Q: What does vdW-DF-C09 give for Ti2VPtN (titanium vanadium platinum nitride) (#123) (biaxial ε∥ = -1.5%, (110) plane)?
A: The density of states within about 0.2 eV of the Fermi energy is 0.649 states/eV per atom, the strain energy is 8.346 meV atom⁻¹ and the half-trace of the in-plane stress tensor (compression negative) is -7.181 GPa.

Q: What does SevenNet-0 (machine-learned potential) give for Ni12AlSb3 (nickel aluminum antimonide) (#123) (in the Ni12AlAs3 lattice)?
A: The C44 is 91.22 GPa, the νH is 0.379, the isotropic aggregate VP is 6.222 km s⁻¹, the speed of sound (shear waves, polycrystal) is 2.744 km s⁻¹ and the Debye temperature from elastic constants is 409.8 K.

Task: estimate the PBEsol result for Pd2Ge (palladium germanide) (#129) (biaxial ε∥ = -1.2%, (001) plane).
Answer: density of states within about 0.2 eV of the Fermi energy 0.171 states/eV per atom, strain energy 3.663 meV atom⁻¹ and half-trace of the in-plane stress tensor (compression negative) -3.300 GPa

Q: What does HSE06 give for Co2Pt3Ni2 intermetallic (#107) (under uniaxial strain of +2.4% in the [110] direction, other dimensions fixed) (remark: doubtful: the cell isn't fully relaxed)?
A: The calculated energy gap is 0.00 eV.

Task: estimate the r2SCAN result for AsCuFSr (#129).
Answer: volume per atom 18.1 Å^3/atom

Task: estimate the HSE06 result for AgLaO8SSe (#156) (+2.4% equibiaxial strain in (0001), other strain components zero).
Answer: calculated Eg^dir 5.006 eV, strain energy 5.666 meV atom⁻¹ and half-trace of the in-plane stress tensor (compression negative) 2.581 GPa

Q: What does PET-OMAD-S (machine-learned potential) give for Hf6WSi (Pm-3)?
A: The K0 is 120 GPa.

Task: estimate the HSE06 result for Cu2Se3Si (#9) (biaxial ε∥ = +4.5%, (100) plane).
Answer: strong-absorption edge at α = 10 × 10⁴ cm⁻¹ 1.569 eV, optical reflectivity at a wavelength of 589 nm 30.11 %, refractive index at a wavelength of 589 nm 3.164, 589 nm extinction coefficient 0.877, refractive index at a wavelength of 193 nm 2.509 and 193 nm extinction coefficient 1.438

Task: estimate the HSE06 result for zircon-type ScVO4 (I41/amd) (+3% biaxial strain in the (001) plane).
Answer: lattice parameter a 6.992 Å, cell parameter along the c axis 5.999 Å, calculated density 3.621 g/cm³, average distance from each atom to its closest neighbor 1.787 Å, shortest V nearest-neighbour distance 1.700 Å and d_max from V to its first coordination shell 1.700 Å
In experiments on unstrained ScVO4 (I41/amd), a = 6.779, c = 6.132 Å (powder X-ray diffraction) and the density is 3600 kg/m³.

Task: estimate the r2SCAN result for Ag2CuFeO8P2 (#81) (uniaxial strain ε = -1.5% along [001]).
Answer: mean strain normal to the load axis 0.340 %

Q: What does r2SCAN give for Sc4S3 (scandium sulfide) (#65) (biaxial ε∥ = -1.5%, (001) plane)?
A: The d_max from S to its first coordination shell is 2.567 Å and the relative change in the (001) interplanar spacing is 1.134 %.

Q: What does SCAN give for O4S3Y4 (#38) (P = 1.5 GPa)?
A: The harmonic mean of the directional hole effective masses is 0.907 m0.

Task: estimate the PBEsol+DMFT result for Nb2P4Si4TaW (#107).
Answer: largest persistent d-electron local moment in the paramagnet 0.076 Bohr magnetons, highest instantaneous on-site magnetic moment of the d electrons 1.696 Bohr magnetons and m*/m_band 1.017

Task: estimate the PBEsol result for wurtzstannite copper zinc germanium sulfide.
Answer: calculated energy gap 0.50 eV
When it is measured, the band gap is 2.07 eV (10 K, polarized absorption).

Task: estimate the MACE-MPA-0 (machine-learned potential) result for Sr4TiGeO8 (Cmmm).
Answer: G_VRH 73.00 GPa, polycrystalline Young's modulus (Hill) 183.0 GPa, νH 0.253, isotropic aggregate VP 6.513 km s⁻¹, speed of sound (shear waves, polycrystal) 3.744 km s⁻¹ and Debye temperature from elastic constants 518.1 K

Task: estimate the HSE06 result for F6Li2Te (#163).
Answer: volume per atom 12.1 Å^3/atom